{"formula": "SbVSe4", "sg": "P-6m2", "xc": "PBE+D3(BJ)", "volume [Å^3/atom]": 22.3}
{"formula": "Ti₂Cl₃I₃", "sg": "Amm2, #38", "xc": "PBE+D3(BJ)", "volume [Å^3/atom]": 29.5}
{"formula": "SnGe7", "sg": "Pmm2", "case": "-1.6% biaxial strain in the (001) plane", "xc": "PBE", "volume [Å^3/atom]": 24.8}
{"formula": "Nb₂WMo intermetallic", "sg": "P2/m, #10", "case": "(100) biaxial strain, ε = -3.6%", "xc": "r2SCAN", "volume [Å^3/atom]": 16.4}
{"formula": "SnGeTe₂", "sg": "Pmn2₁, #31", "xc": "rVV10", "volume [Å^3/atom]": 32.0}
{"formula": "strontium tin oxide (SrSnO₂)", "sg": "P4mm, #99", "xc": "r²SCAN+D3(BJ)", "volume [Å^3/atom]": 16.8}
{"formula": "Ge2Ga2S5", "sg": "P-3m1", "xc": "LDA", "volume [Å^3/atom]": 18.2}
{"formula": "black orthorhombic CsPbI₃", "xc": "PET-MAD-S 1.6 (machine-learned potential)", "volume [Å^3/atom]": 46.1, "lab value": "volume 44.51 Å³/atom (295 K, diffraction)"}